Simulation summary

With MACE-MPA-0 (machine-learned potential), we obtain for pyrite-type platinum dinitride (+1.5% [001] uniaxial strain) a cell volume per atom of 9.9 Å³/atom.

Calculations on thortveitite-type scandium pyrosilicate (-0.5% [001] uniaxial strain) with rigid-ion Morse (force field) yield a cell volume per atom of 11.6 Å³/atom. Measurements on unstrained Sc2Si2O7 (C2/m) find a volume of 11.47 Å³/atom (diffraction).

With HSE06, we obtain for trigonal In7Pb2 in P-31m, no. 162 a cell volume per atom of 27.8 Å³/atom.

Calculations on tetragonal lanthanum orthovanadate with LDA yield a cell volume per atom of 14.5 Å³/atom. As measured, LaVO4 (P21/c) has a volume of 13.91 Å³/atom (diffraction).

With GFN1-xTB (tight binding), we obtain for 3R graphite (carbon) a cell volume per atom of 8.5 Å³/atom. When it is measured, the volume is 8.74 Å³/atom (diffraction).

With r2SCAN, we obtain for trigonal Al3As2P in P3m1, no. 156 a cell volume per atom of 22.0 Å³/atom.

Calculations on rhombohedral Al7AsN2P4 in R3m, no. 160 with r2SCAN+rVV10 yield a cell volume per atom of 17.7 Å³/atom.

With GAM, we obtain for PdGe2 in Pnnm a cell volume per atom of 18.9 Å³/atom.

Calculations on RbGaH4 in F-43m (+0.5% biaxial strain in the (111) plane) with SevenNet-l3i5+D3(BJ) (machine-learned potential) yield a cell volume per atom of 17.0 Å³/atom.

Calculations on cubic BiCl6Cs2Li in Fm-3m, no. 225 with r2SCAN+SOC yield a cell volume per atom of 29.9 Å³/atom.

Calculations on trigonal Mn6N in P-31m, no. 162 with HSE06 yield a cell volume per atom of 9.5 Å³/atom.

Calculations on orthorhombic AlIn2Mg3Y6 in Immm, no. 71 with PET-OMat-S (machine-learned potential) yield a cell volume per atom of 26.0 Å³/atom.

Calculations on monoclinic AuCsO2 in C2/m, no. 12 with PBEsol yield a cell volume per atom of 20.2 Å³/atom.

With PBEsol+D3, we obtain for cubic AsCsK2 in Fm-3m, no. 225 a cell volume per atom of 33.7 Å³/atom.

Calculations on cubic CHf8N in Fm-3m, no. 225 with HSE06 yield a cell volume per atom of 18.7 Å³/atom.

Calculations on Al5P2As2Bi in R3m (-0.5% biaxial strain in the (0001) plane) with HSE06 yield a cell volume per atom of 23.3 Å³/atom.

Calculations on TlInSeI6 in I-4 with PBEsol yield a cell volume per atom of 35.8 Å³/atom.

With r2SCAN+D3(BJ)-ATM, we obtain for Ba2LaTaO6 in R-3 (-2% biaxial strain in the (0001) plane) a cell volume per atom of 15.8 Å³/atom.

Calculations on BaAu3Si in I4mm with SevenNet-l3i5 (machine-learned potential) yield a cell volume per atom of 23.4 Å³/atom.

Calculations on orthorhombic Al2As5B2In in Imm2, no. 44 with r2SCAN yield a cell volume per atom of 19.7 Å³/atom.

With r2SCAN, we obtain for rhombohedral Br6SrTh in R-3, no. 148 ((0001) biaxial strain, ε = -2%) a cell volume per atom of 37.2 Å³/atom.

With LDA, we obtain for orthorhombic Br2FTl3 in Immm, no. 71 a cell volume per atom of 27.7 Å³/atom.

With r2SCAN, we obtain for orthorhombic CuMo4RuW2 in Pmmm, no. 47 a cell volume per atom of 15.0 Å³/atom.

Calculations on trigonal ordered Hf0.75Zr0.25S2 in P-3m1, no. 164 with rVV10 yield a cell volume per atom of 22.8 Å³/atom.